Calculated properties

compound; space group; system; theory; remark; computed smallest direct gap [eV]; experimental value
CO2; P6222; -; PBE; doubtful; 6.228; -
trigonal MgZn3O4; P3m1; -0.8% isotropic strain within the (0001) plane; HSE06@PBE; -; 2.994; Mg0.25Zn0.75O (alloy, wurtzite, P63mc): band gap = 3.8 eV (film, 300 K, optical absorption)
orthorhombic SnGeSe2; Pmn2_1; -; HSE06; -; 1.192; -
monoclinic Sc3InN4; P2_1/m; -; PBE0; -; 2.697; -
SnSi4Ge5; Cm; -; HSE06@PBE; -; 1.075; -
monoclinic In4Ga4P5As3; Cm; +1.6% strain applied along the [010] axis; PBE+D3; -; 0.227; -
rock-salt PbTe; -; -; PBE0@PBE; -; 1.575; smallest direct gap = 0.32 eV (rocksalt, 300 K, direct)
Mg4SeTe3; P3m1; -; PBE; -; 2.057; -
monoclinic GaAl2InO6; Cm; -; HSE06@PBE; -; 3.859; -
LaTeCl; P4/nmm; -3.6% uniaxial strain along [110]; GW (G₀W₀@PBE); -; 1.168; -
GaSb; -; -; TASK; -; 0.806; band gap = 0.8 eV (80 K, optical absorption edge)
CaZn3O4; Cm; -; HSE06@PBE; -; 3.067; -
2H-CuGaO2; P6_3/mmc; -0.5% isotropic strain within the (11-20) plane; WC; -; 1.889; CuGaO2 (Pna21): optical gap = 1.47 eV (at an unstated temperature, by diffuse reflectance, on a powder)
GeSb2Te4; -; 2D form, +1% uniaxial strain along the shortest lattice vector; GLLB-SC; -; 1.410; -
monoclinic GaAlN2O8; C2; -0.8% isotropic strain within the (001) plane; PBE; -; 4.276; -
rhombohedral Cs2Tl2I3Cl3; R3m; -; PBEsol; -; 0.941; -
MoS2; -; 2D form; GLLB-SC; -; 2.279; -
tetragonal Cs2LiInCl6; P4/mmm; (001) plane strained biaxially by +1.6%, remaining dimensions unchanged; HSE06@PBE; -; 2.591; -
cubic CaHfO3; Pm-3m; cell parameters taken from SrHfO3; GW (G₀W₀@PBE); -; 5.310; -
3R-MoSSe; R3m; +3% uniaxial strain along [11-20], other dimensions held; PBE+D3(BJ); -; 1.498; -
monoclinic InGa2Al3As6; Pm; under +1.5% shear between [010] and [001]; HSE06@PBE; -; 1.472; -
rock-salt KCl; Fm-3m; -; PBE0; -; 7.087; band gap = 8.5 eV (NaCl structure, approximate value)
double perovskite Cs2AgInBr6; Fm-3m; -; r2SCAN; -; 0.705; optical gap = 2.36 eV (powder, diffuse reflectance)
orthorhombic SrPbZr2O6; Pmm2; -1.6% isotropic strain within the (010) plane; PBEsol; -; 3.345; -